* InGaBAlP₄ [Pm, monoclinic]: DFT-PBEsol cell volume per atom 19.0 Å3/atom
* RuPt intermetallic [Pm-3m, cubic]: DFT-PBEsol cell volume per atom 14.5 Å3/atom
* BeSe (beryllium selenide) [P-3m1, trigonal]: SevenNet-l3i5+D3(BJ) (machine-learned potential) cell volume per atom 18.3 Å3/atom
* Zn₅S₃Te₂ [C2, monoclinic], -3% [010] uniaxial strain: DFT-r2SCAN cell volume per atom 22.6 Å3/atom
* La₄SnGe₃ (lanthanum tin germanide) [Cm, monoclinic]: DFT-r2SCAN cell volume per atom 28.4 Å3/atom
* B₂NP [I-42d, tetragonal]: AM05 cell volume per atom 8.6 Å3/atom
* Ga3AlBi3N [Pmm2]: DFT-r2SCAN cell volume per atom 24.1 Å3/atom
* AlBN₂ [Cm, monoclinic], (100)-plane biaxial strain: +0.5%: DFT (LDA) cell volume per atom 8.8 Å3/atom
* SiGe [P-3m1, trigonal], (0001)-plane biaxial strain: +0.75%: WC cell volume per atom 21.7 Å3/atom
* CuAlSe2 [P3m1]: r2SCAN+SOC cell volume per atom 21.9 Å3/atom; vs experiment: CuAlSe2 (I-42d): volume = 21.54 Å³/atom (diffraction)
* Sr₂Al₃GaS₄Se₄ [Pm, monoclinic]: DFT-r2SCAN cell volume per atom 25.5 Å3/atom
* antiperovskite Sc3InN [Pm-3m], -2% uniaxial strain along [111]: DFT-HSE06 cell volume per atom 17.4 Å3/atom; vs experiment: unstrained Sc3InN (Pm-3m): volume = 17.60 Å³/atom (diffraction)
* Ga₂B₅As₂Sb₅ [R3m, rhombohedral]: MACE-MPA-0 (machine-learned potential) (remark: doubtful: it relaxed to a cell whose proportions differ from the given one's by over 8%) cell volume per atom 19.5 Å3/atom
* B1 ScN, (110)-plane biaxial strain: -3%: optB88-vdW cell volume per atom 10.9 Å3/atom; vs experiment: unstrained ScN (Fm-3m): volume = 10.94 Å³/atom (diffraction)
* SrCaTe₆ (strontium calcium telluride) [P-4, tetragonal]: DFT (LDA) cell volume per atom 29.6 Å3/atom
* SrNbOsGa [F-43m]: DFT-HSE06 cell volume per atom 18.1 Å3/atom
* TaWMo₂N₄ (tantalum tungsten molybdenum nitride) [P-3m1, trigonal]: DFT-PBEsol cell volume per atom 10.0 Å3/atom
* Ti₄RuPd intermetallic [P4/mmm, tetragonal], (001)-plane biaxial strain: -2%: DFT-PBEsol cell volume per atom 14.9 Å3/atom
* Heusler TiNi₂Ga [Fm-3m, cubic]: DFT (LDA) cell volume per atom 11.9 Å3/atom; vs experiment: volume = 12.71 Å³/atom (diffraction)
* InGaAl₄N₅As [Cm, monoclinic]: HISS cell volume per atom 12.7 Å3/atom
* Cu2GaSbSe4 [I-42m]: CAM-B3LYP cell volume per atom 25.0 Å3/atom
* LaAuZn₂Ga intermetallic [Imm2, orthorhombic]: PET-OMat-S (machine-learned potential) cell volume per atom 20.6 Å3/atom
* Al₃InP₃As [Pmm2, orthorhombic]: PET-OMat-S+D3(BJ) (machine-learned potential) cell volume per atom 22.1 Å3/atom
* MgTaPt2 [P4/mmm]: DFT-HSE06 cell volume per atom 15.7 Å3/atom